Computed values

- CaZnPtGe2 (I-4m2, #119): optB86b-vdW computed band gap 0.00 eV
- Hg5Cu (P4/mmm, #123): r²SCAN+D4+SOC electronic density of states near the Fermi level (within about 0.2 eV) 0.318 states/eV per atom
- Sc2ZnAl3 (R-3m, #166): r²SCAN (remark: doubtful) intraband plasma frequency ω_p (E ∥ ab) 4.365 eV
- Mg2CdZnSe4 (P3m1, #156): PBEsol V/N 25.7 Å^3/atom
- orthorhombic SnSe (Pnma, #62): evGW@r²SCAN computed band gap 1.10 eV [experiment: band gap = 0.8 eV (orthorhombic layered (GeS type), single crystal, 300 K, optical reflectance)]
- Nb4S5Se3 (Cm, #8): r²SCAN+D3(BJ) electronic density of states near the Fermi level (within about 0.4 eV) 0.638 states/eV per atom
- Bi3SbS4Te2 (Pm, #6): r²SCAN+D3(BJ) enthalpy of formation -0.32 eV atom⁻¹
- half-Heusler ScPdSb: mBEEF enthalpy of formation -1.22 eV atom⁻¹
- ZnGePAs (Cc, #9): PET-OMAD-S+D3(BJ) (machine-learned potential) θ_D from elastic constants 354.5 K
- HfZrLiZn (P4mm, #99): r²SCAN+SOC electronic density of states near the Fermi level (within about 0.2 eV) 0.983 states/eV per atom, avg. Fermi velocity v_F 2.348 10⁵ m/s
- PbAl2O4 (P6322, #182): PBEsol computed E_g^dir 3.234 eV
- IrAg7 (Fm-3m), +3% biaxial strain in the (001) plane: CHGNet 0.3.0 (machine-learned potential) V/N 17.6 Å^3/atom
- LiYTe2 (P3m1, #156): MS2 V/N 31.1 Å^3/atom
- AgAuSn (F-43m): GAM V/N 25.3 Å^3/atom
- ZrNi2In3 (P6/mmm): LDA enthalpy of formation -0.07 eV atom⁻¹
- Y2C3N6 (C2/m, #12), biaxially strained by -4.5% in the (001) plane: v2-sregTM computed band gap 2.23 eV
- Zr2BiSb (R3m, #160): PBEsol lowest optical phonon frequency at Γ (imaginary shown as negative) 107.1 cm-1
- VPt (Pm-3m): OFR2 electronic density of states near the Fermi level (within about 0.2 eV) 1.555 states/eV per atom, largest atomic spin magnetic moment 1.842 μ_B
- 3R-WS2 (R3m, #160), ε_[1-100] = +1.2%, uniaxial: SCAN+rVV10 V/N 18.1 Å^3/atom [experiment: unstrained WS2 (R3m): volume = 17.74 Å³/atom (diffraction)]
- MoSiGe (P3212, #153), biaxially strained by +0.75% in the (0001) plane: PET-MAD-S 1.6 (machine-learned potential) (remark: without LO-TO splitting) highest Γ-point phonon frequency 350 cm-1
- AlSbO4 (Cmcm, #63): GW (G0W0 from HSE06) computed E_g^dir 4.316 eV
- B2 RhAl: PBEsol V/N 13.1 Å^3/atom
- Co2AuCu (P4/mmm): PBEsol V/N 12.4 Å^3/atom
- ScAsS (P4/nmm): r²SCAN (remark: doubtful) lowest optical phonon frequency at Γ (imaginary shown as negative) -242.2 cm-1